First-principles data

PBEsol gives ZrSiGe in F222 an electronic DOS in a window of about ±0.2 eV centered on the Fermi energy of 0.335 states/eV per atom.

HSE06@PBE gives GaAl2P3 in Cmc21 (ordered, space group Cmc21, 56% unlike pairs) a theoretical band-gap energy of 2.49 eV.

rSCAN predicts that Pt2Ru2GeSi3 in Pm (remark: doubtful) has an electronic DOS in a window of about ±0.2 eV centered on the Fermi energy of 0.076 states/eV per atom.

PBEsol predicts that TaNbN2 in Imm2 ((001)-plane biaxial strain: +0.8%) has an a of 2.953 Å, a lattice parameter b of 5.776 Å, a lattice parameter c of 5.051 Å, a density of 11.64 g/cc, an average nearest-neighbor distance of 2.219 Å and a min. Nb–1NN distance of 2.219 Å.

r2SCAN predicts that ZnCd3Te4 in P-43m has a theoretical band-gap energy of 1.28 eV.

PBEsol gives Pb2ZrTiO6 in I4mm a volume per atom of 13.3 Å3/atom.

PBEsol gives W2Ni in Fm-3m an a of 5.713 Å, a density of 15.19 g/cc and an average nearest-neighbor distance of 2.474 Å.

revPBE predicts that zincblende GaBi ((110)-plane biaxial strain: -3%) has a lowest zone-center optical phonon frequency (negative if imaginary) of 172.7 cm-1.

LAK predicts that PtNi3Si4 in Cmmm (remark: doubtful: it includes the strain energy of another functional's geometry) has an E_f of -0.10 eV per atom.

PBEsol gives Ba2LaSbO6 in C2/m (at 6 GPa) a longest La bond length in the first coordination shell of 2.312 Å and a volume strain ε_V of -4.185 %.

PBEsol gives Na2CoNiO4 in P-3m1 (+1.6% (0001) biaxial strain, out-of-plane dimension fixed) an average nearest-neighbor distance of 2.060 Å, a min. O–1NN distance of 1.949 Å and a longest O bond length in the first coordination shell of 1.971 Å.

PET-OMAD-S (machine-learned potential) predicts that PtCu in P4mm (uniaxially strained by -4.5% along [100], zero transverse strain) has a strain energy of 33.94 meV atom⁻¹ and an applied uniaxial stress (σ > 0 for tension) of -20.42 GPa.

PET-MAD-S 1.6 (machine-learned potential) predicts that SiO2 in P6222 (-0.75% uniaxial strain along [0001]) has a strain energy of 0.214 meV atom⁻¹ and an applied uniaxial stress (σ > 0 for tension) of -0.693 GPa.

PBEsol predicts that LuYAl2O6 in P4/mmm (at 6 GPa) has an a of 3.642 Å, a lattice parameter c of 7.284 Å, a density of 7.111 g/cc and an average nearest-neighbor distance of 1.970 Å.

LDA (VWN) gives Mn3GeC in Pm-3m a magnetic moment of 0.57 μB per atom.

WC predicts that ZnO in P63mc has a theoretical minimum direct band gap of 0.634 eV. In the lab, ZnO (wurtzite, P63mc) shows a band gap of 3.37 eV.

PET-MAD-S 1.6 (machine-learned potential) predicts that K2Sn2PSb in P3m1 has an incompressibility of 28 GPa.

revTPSS gives ZrTaTi2Si4 in Pmm2 (pressure: 3 GPa) a volume per atom of 15.1 Å3/atom.

PBE gives Ge5C3 in Amm2 a longest Ge bond length in the first coordination shell of 2.139 Å.

TPSS predicts that YScO3 in R-3c (remark: doubtful: it includes the strain energy of another functional's geometry) has an energy difference ΔE with respect to the R-3 phase of 50.93 meV atom⁻¹.

rev-vdW-DF2 gives HfSiCSn in Pmm2 (remark: doubtful) a Fermi-surface average of v_F of 3.373 10⁵ m/s.

rev-vdW-DF2 gives ZrTaSe2Te2 in P-6m2 a volume per atom of 25.6 Å3/atom.

HSE06@PBE predicts that LiSbCl2I2 in P3m1 (pressure: 3 GPa) has a theoretical minimum direct band gap of 2.558 eV.

PBE predicts that CrFeZnIn in P4mm has a volume per atom of 15.3 Å3/atom.

PBE predicts that Rb6Cl5Br in Cmmm (remark: doubtful: it includes the strain energy of another functional's geometry) has an E_f of -1.89 eV per atom.

PBE predicts that TiHfCN in P4/mmm (-1% biaxial strain in the (001) plane) has an a of 3.151 Å, a lattice parameter c of 4.426 Å, a density of 9.538 g/cc, an average nearest-neighbor distance of 2.213 Å, a min. Hf–1NN distance of 2.213 Å and a longest Hf bond length in the first coordination shell of 2.228 Å.

PBE gives Co3Cu3Cd2N2 in P-4m2 ((001)-plane biaxial strain: +2.4%) an a of 3.991 Å, a lattice parameter c of 7.684 Å, a density of 8.414 g/cc, an average nearest-neighbor distance of 2.110 Å, a min. Co–1NN distance of 1.871 Å and a longest Co bond length in the first coordination shell of 1.996 Å.

AM05 gives NaNF6 in Fm-3m a CBM effective mass of 1.36 m0.

HSE06@PBE gives InGaSTe in Pm ((001)-plane biaxial strain: +1.6%) a theoretical band-gap energy of 1.37 eV.

r2SCAN predicts that Ba2InVO6 in P-3m1 has a max. atomic spin moment m_s of 0.000 Bohr magnetons.

GW (G0W0@PBE) gives NbO2F in P4/mmm a theoretical band-gap energy of 2.22 eV. In experiments on NbO2F (alloy, Pm-3m), the band gap is 3.1 eV (diffuse reflectance).

MACE-MPA-0 (machine-learned potential) predicts that a sheet of SnSe2 (under an in-plane biaxial strain of +3%) (remark: without LO-TO splitting) has a highest Γ-point phonon frequency of 206 cm-1.